First-principles data

[DFT-PBE] ordered Ba0.5Sr0.5F2 in P4/mmm, no. 123, superlattice with 1/1 periodicity: density ρ = 4.469 g/cm^3, mean nearest-neighbor separation = 2.596 Å, unit-cell edge length a = 4.280 Å, unit cell dimension c = 6.106 Å, mean separation ⟨d⟩ between barium and its 8 closest neighbors = 2.679 Å, mean separation ⟨d⟩ between strontium and its 8 closest neighbors = 2.579 Å
[SevenNet-0 (machine-learned potential)] CsCl-type LiAg: E_form = -0.22 eV/atom
[mBJ] YLuO3 in P3m1, no. 156, superlattice with 1/1 periodicity: reciprocal of the direction-averaged inverse hole effective mass = 1.152 mₑ
[DFT-PBE] Cu3Sn in P63/mmc: density ρ = 8.763 g/cm^3, mean nearest-neighbor separation = 2.650 Å, unit-cell edge length a = 5.611 Å, unit cell dimension c = 4.300 Å, mean separation ⟨d⟩ between copper and its 12 closest neighbors = 2.739 Å; vs expt.: Cu3Sn (phase not stated): density 8.9 g/cm³ (298 K)
[DFT-r2SCAN] Zn3SSe2 in I-4m2, no. 119: unit-cell edge length a = 3.940 Å, unit cell dimension c = 16.71 Å, density ρ = 4.943 g/cm^3, mean nearest-neighbor separation = 2.400 Å, mean separation ⟨d⟩ between zinc and its 4 closest neighbors = 2.413 Å
[PW91] tin antimonide in P6/mmm, no. 191, superlattice with 1/1 periodicity: calculated electronic band gap = 0.00 eV; vs expt.: SnSb (alloy, R-3m): band gap 0 eV (metallic, no gap)
[DFT-PBE] YScIn in P3m1, no. 156, superlattice with 4/4 periodicity (remark: doubtful): electronic density of states near the Fermi level (within about 0.4 eV) = 1.115 states/eV per atom
[rVV10] chromium diselenide, freestanding sheet: net magnetization = 0.71 Bohr magnetons per atom
[PET-MAD-S 1.6 (machine-learned potential)] Cs2LiBi in Cmcm, no. 63: isotropic shear modulus μ (Hill approximation) = 6.03 GPa, E_VRH = 15.10 GPa, largest normal-mode wavenumber at the simulation cell's Brillouin-zone center = 399.8 cm^-1, Poisson's ratio (Voigt–Reuss–Hill average) = 0.252, longitudinal sound velocity v_l (polycrystalline) = 2.049 km s⁻¹, S-wave velocity of the polycrystalline material = 1.180 km s⁻¹
[PBE+D3(BJ)] BaCaNCl in R3m, no. 160 (remark: doubtful: it includes the strain energy of another functional's geometry): E_form = -1.78 eV/atom
[MACE-MPA-0 (machine-learned potential)] Ru2IrNi in I4/mmm, no. 139: E_form = 0.07 eV/atom
[revTPSS] Ti2Pt2GeSi in P-4m2 (remark: doubtful): conduction-band effective mass = 0.56 mₑ